DFT results

optB86b-vdW gives wurtzite magnesium telluride [P63mc] an a-axis lattice constant of 4.587 Å and a length of lattice vector c of 7.446 Å. In the lab, it shows a = 4.54, c = 7.395 Å. PBE0 predicts that iridium trisilicide (IrSi3) [P63mc] has a net magnetic moment μ of 0.00 μB/atom. G0W0@r2SCAN, plus r2SCAN's shift by spin-orbit coupling gives K2PdSe10 [Pbam] (at the r2SCAN+rVV10 geometry) a calculated minimum vertical gap between the valence and conduction bands of 1.77 eV. rVV10 gives SnNb2O6 [C2/c] an a-axis lattice constant of 17.332 Å, a b of 4.939 Å, a length of lattice vector c of 5.656 Å and a β angle of 91.37 deg. Measurements on SnNb2O6 (C2/c) find a = 17.12 Å (film, 20 nm, X-ray diffraction, on the paper's own axes). BEEF-vdW gives cerium tetraboride (CeB4) [P4/mbm] a volume per atom of 10.6 Å3/atom. In experiments on CeB4 (P4/mbm), the volume is 10.62 Å³/atom (diffraction). CAM-B3LYP predicts that barite-type barium chromate (based on the r2SCAN crystal structure) has a calculated electronic band gap of 7.58 eV. Experiment gives it a band gap of 2.63 eV. r2SCAN+rVV10 gives bcc rubidium an a-axis lattice constant of 5.683 Å. In the lab, it shows a = 5.62 Å (bcc, A2, 100 K). PBE0 gives scheelite SrWO4 [I41/a] (remark: of the electrons alone, at long wavelengths) a refraction index of 1.78 and an optical anisotropy Δn of 0.00603. Experiment gives it a refractive index of 1.8765 (scheelite, single crystal, at 808 nm, in the basal plane, minimum deviation prism). PBEsol-1/2 predicts that chalcopyrite cadmium germanium phosphide (based on the r2SCAN crystal structure) has a calculated electronic band gap of 1.54 eV. When it is measured, the band gap is 1.8 eV. revTPSS predicts that MoSi2-type OsAl2 has a formation enthalpy of -0.54 eV atom⁻¹. DFT (PBEsol) predicts that ErSi [Cmcm] has a volume per atom of 20.3 Å3/atom. Experimentally, ErSi (Cmcm) has a volume of 20.52 Å³/atom (diffraction). PBE0 gives CsCeCdSe3 [Cmcm] a spin moment per Ce atom of 1.00 μB.